When tetragonal In₂K₃I₅ (I4/mmm) is calculated with mBEEF, the computed minimum direct energy gap is 2.431 eV.

When trigonal Ga₃Al₃P₄As₂ (P3m1) is calculated with HSEsol, the computed minimum direct energy gap is 2.160 eV.

When monoclinic tritin tetraoxide (P2₁/c) (+1% uniaxial strain along [001]) is calculated with TM, the computed minimum direct energy gap is 2.092 eV.

We ran vdW-DF-cx on cubic LiCs₂Sb (F4̄3m) and found that its computed minimum direct energy gap is 1.238 eV.

When rhombohedral boron monosulfide (R3m) is calculated with HSE06, the computed minimum direct energy gap is 4.215 eV.

We ran HSE06 on tetragonal ordered Ga₀.₂Al₀.₈Sb (I4̄) and found that its computed minimum direct energy gap is 1.891 eV. As measured, Ga0.2Al0.8Sb (alloy, F-43m) has a band gap of 1.49 eV (300 K, cast ingot, p-type 8.6e17 to 2.8e18 cm-3, optical).

When orthorhombic CsC (Immm) is calculated with GLLB-SC, the computed minimum direct energy gap is 6.396 eV.

We ran rVV10 on monoclinic TiSnO₃ (P2₁/m) (-1.2% biaxial strain in the (010) plane) and found that its computed minimum direct energy gap is 2.235 eV.

We ran rev-vdW-DF2 on trigonal K₃HF₂ (P3̄m1) and found that its computed minimum direct energy gap is 4.361 eV.

When monoclinic ordered Cs₂Te₀.₅Se₀.₅S₂ (Cm) is calculated with DD-RSH-CAM, the computed minimum direct energy gap is 3.090 eV.

When wurtzite magnesium telluride (+3% biaxial strain in the (0001) plane, other dimensions held) is calculated with MVS, the computed minimum direct energy gap is 3.660 eV. When unstrained MgTe (β, wurtzite, P63mc) is measured, the band gap is 3.49 eV (direct).

We ran vdW-DF-cx on CdHg2Zn2Se5 (I-4m2) (-2% biaxial strain in the (001) plane) (remark: doubtful: the gap is so narrow that the bands may be crossed or inverted) and found that its computed minimum direct energy gap is 0.144 eV.

When tetragonal zirconium(IV) oxide (P4₂/nmc) is calculated with GLLB-SC, the computed minimum direct energy gap is 7.287 eV. When ZrO2 (tetragonal, P42/nmc) is measured, the smallest direct gap is 5.87 eV (film, nanostructure, 5 nm layers in Al2O3 nanolaminate, Al2O3 absorption subtracted, optical transmission and reflection).

We ran LDA on cubic SnIrNb (F4̄3m) (+0.8% biaxial strain in the (001) plane) and found that its computed minimum direct energy gap is 0.963 eV.

We ran HSE06 on cubic trilithium arsenide (Fm3̄m) and found that its computed minimum direct energy gap is 3.357 eV.

When Ca2OTe (P4/nmm) is calculated with r2SCAN, the computed minimum direct energy gap is 2.296 eV.

We ran r²SCANh on tetragonal MgBa₂S₂Br₂ (I4/mmm) and found that its computed minimum direct energy gap is 3.931 eV.

When rhombohedral ordered Ga₀.₅Al₀.₅N (R3̄m) is calculated with HSE06, the computed minimum direct energy gap is 4.285 eV.

We ran M08-HX on GaAlSb2 (P3m1) (-1% uniaxial strain along [0001]) and found that its computed minimum direct energy gap is 3.097 eV.

We ran HSEsol on tetragonal AlZn₂PN₄ (I4̄) and found that its computed minimum direct energy gap is 4.956 eV.

When In2Al4P5As (P3m1) is calculated with DD-RSH-CAM, the computed minimum direct energy gap is 2.618 eV.

We ran HSE06 on MgZn3Se2Te2 (P3m1) (on the lattice of CdZn3Se2Te2) and found that its computed minimum direct energy gap is 1.397 eV.

We ran DSH on tetragonal strontium thioaluminate (I422) and found that its computed minimum direct energy gap is 5.922 eV.

We ran HSE06 on orthorhombic tridymite (silicon(IV) oxide) (C222₁) (-1% biaxial strain in the (001) plane) and found that its computed minimum direct energy gap is 7.461 eV. In the lab, unstrained SiO2 (P42/mnm) shows an optical gap of 8.75 eV (single crystal, 290 K, optical absorption threshold).